Computed values

Task: estimate the LDA result for InGa2AlP4 (space group Pm).
Answer: calculated max. energy gap near E_F 1.047 eV and calculated electronic gap between occupied and empty levels 1.047 eV

Q: What does HSEsol give for Cd3ZnSeTe3 (space group Pm)?
A: The calculated max. energy gap near E_F is 1.453 eV and the calculated electronic gap between occupied and empty levels is 1.453 eV.

Q: What does HSE06 give for hexagonal InGaO3 (space group P6_3/mmc)?
A: The calculated max. energy gap near E_F is 3.254 eV and the calculated electronic gap between occupied and empty levels is 3.254 eV.
In the lab, InGaO3 (β-Ga2O3 type, C2/m) shows a band gap of 3.3 eV (approximate).

Task: estimate the r2SCAN+rVV10 result for a zirconium-on-magnesium substitution (Zr(Mg)) in magnesium metasilicate post-perovskite (space group Cmcm) (1 in 12).
Answer: calculated max. energy gap near E_F 5.013 eV and calculated electronic gap between occupied and empty levels 0.858 eV
When undoped MgSiO3 (enstatite, Pbca) is measured, the band gap is 8.8 eV (300 K, normal-incidence specular reflectance).

Q: What does r2SCAN give for In substituting for Al (site 1 of 2) in Ga2Al3N5 (space group I4/mmm) (1 in 15)?
A: The calculated max. energy gap near E_F is 2.414 eV and the calculated electronic gap between occupied and empty levels is 2.414 eV.
When Ga2Al3N5 (alloy, P63mc) is measured, the band gap is 5.0 eV (film, 10 K, band-edge photoluminescence peak).

Task: estimate the PBEsol+SOC result for SrSnS3 (space group Cmcm).
Answer: calculated max. energy gap near E_F 0.218 eV and calculated electronic gap between occupied and empty levels 0.218 eV

Q: What does PBEsol give for La2BiO5 (space group C2) (remark: doubtful)?
A: The calculated max. energy gap near E_F is 0.895 eV.

Task: estimate the HSE06 result for BaSrCl4 (space group R-3m).
Answer: calculated max. energy gap near E_F 6.535 eV and calculated electronic gap between occupied and empty levels 6.535 eV

Task: estimate the r2SCAN result for Cs2MoCl4Br2 (space group I4/mmm).
Answer: calculated max. energy gap near E_F 0.586 eV and calculated electronic gap between occupied and empty levels 0.206 eV

Q: What does AM05 give for RbGeO6I (space group P312)?
A: The calculated max. energy gap near E_F is 2.835 eV and the calculated electronic gap between occupied and empty levels is 2.835 eV.

Q: What does HSE06 give for a selenium-on-oxygen substitution (Se(O)) (site 1 of 2) in La2CdZnAs2O2 (space group P-4m2) (1 in 16)?
A: The calculated max. energy gap near E_F is 1.636 eV and the calculated electronic gap between occupied and empty levels is 1.636 eV.

Q: What does HISS give for a 2D sheet of Cu2SnBr6?
A: The calculated max. energy gap near E_F is 3.040 eV and the calculated electronic gap between occupied and empty levels is 1.998 eV.

Q: What does PBEsol give for a niobium-on-magnesium substitution (Nb(Mg)) (3-fold site) in low-pressure magnesium boron nitride (1 in 24) (remark: doubtful: the moment doesn't fit the electron count, so bands are partly filled on this k-mesh)?
A: The calculated max. energy gap near E_F is 0.855 eV and the calculated electronic gap between occupied and empty levels is 0.000 eV.

Q: What does r2SCAN+rVV10 give for LiCd2GaSe4 (space group I-4)?
A: The calculated max. energy gap near E_F is 1.728 eV and the calculated electronic gap between occupied and empty levels is 1.728 eV.

Task: estimate the r2SCAN+rVV10 result for a tin-on-bismuth substitution (Sn(Bi)) in BiSeI (bismuth selenoiodide) (space group P2_1/m) (12.5% Sn).
Answer: calculated max. energy gap near E_F 0.830 eV and calculated electronic gap between occupied and empty levels 0.000 eV
Experiment gives undoped BiSeI (Pnma) an optical gap of 1.3 eV (light polarised E parallel to c).

Task: estimate the revM11 result for PtS2O8 (space group C2/m).
Answer: calculated max. energy gap near E_F 9.528 eV and calculated electronic gap between occupied and empty levels 9.528 eV